First-principles data

Task: estimate the rVV10 result for Sn2As2Te5 in P-3m1, trigonal (ε_biax = +2% in the (0001) plane) (remark: doubtful: the gap is so narrow that the bands may be crossed or inverted).
Answer: calculated band-gap energy 0.07 eV

Task: estimate the r²SCAN result for magnesium zinc oxide (MgZn2O3) in I-4m2, tetragonal (ε_biax = +2% in the (001) plane).
Answer: strain along the (001) plane normal -3.317 %

Task: estimate the N12 result for zirconium ruthenium telluride (ZrRuTe) in F-43m, cubic (+2.4% [111] uniaxial strain, lateral dimensions fixed) (remark: without LO-TO splitting).
Answer: highest Γ-point phonon frequency 216 cm⁻¹

Task: estimate the LDA result for zirconium molybdenum selenide (ZrMoSe4) in P-6m2, hexagonal.
Answer: average volume per atom 21.3 Å3/atom

Experimentally, Co (P63/mmc) has a band gap of 0 eV (a metal, no gap).
Q: What does HSE12 give for Co in Pm-3n?
A: The calculated band-gap energy is 0.00 eV.

Task: estimate the r²SCAN result for ordered W0.8Mo0.2 in Fmmm, orthorhombic.
Answer: minimum optical phonon frequency ω_min at the Γ point (imaginary modes negative) 80.06 cm⁻¹

Q: What does HSE06 give for intermetallic NbNi2 in Cmcm, orthorhombic (ε_biax = +0.8% in the (001) plane)?
A: The calculated band-gap energy is 0.00 eV.

In experiments on SiSe2 (Ibam), the volume is 28.25 Å³/atom (diffraction).
Task: estimate the GGA-PBEsol result for SiSe2 (silicon diselenide) in Pa-3, cubic.
Answer: average volume per atom 19.1 Å3/atom

Q: What does SevenNet-0 (machine-learned potential) give for Ga5PAsSb3 in R3m, rhombohedral?
A: The bulk modulus B0 is 43 GPa.

Q: What does HSE06 give for hcp nickel in P63/mmc, hexagonal (+1.5% shear, axes [1-100] and [11-20]) (remark: doubtful: the cell isn't fully relaxed; without LO-TO splitting)?
A: The highest Γ-point phonon frequency is 308 cm⁻¹.

Q: What does r²SCAN give for PbCd4Te2Se3 in Cm, monoclinic?
A: The average nearest-neighbor distance around Te (CN = 4) is 2.873 Å and the average nearest-neighbor distance around Se (CN = 4) is 2.741 Å.

Q: What does r²SCAN give for InAl4As4Sb in R3m, rhombohedral?
A: The minimum optical phonon frequency ω_min at the Γ point (imaginary modes negative) is 38.59 cm⁻¹.

Task: estimate the HSE06 result for magnesium silver telluride (MgAg2Te2) in P-3m1, trigonal.
Answer: calculated band-gap energy 1.24 eV

Task: estimate the r²SCAN result for intermetallic MgHg3RhNi in C2/m, monoclinic.
Answer: longitudinal sound speed in the polycrystalline material 3.679 km/s, isotropic aggregate VS 1.940 km/s and Debye temperature from elastic constants 238.1 K

Q: What does r²SCAN give for Cs2AuBr in Fm-3m?
A: The average electron effective mass is 0.41 mₑ.

Task: estimate the GGA-PBEsol result for PbB2SnO6 in R-3, rhombohedral (uniaxial strain ε = +2% along [0001]).
Answer: average volume per atom 12.2 Å3/atom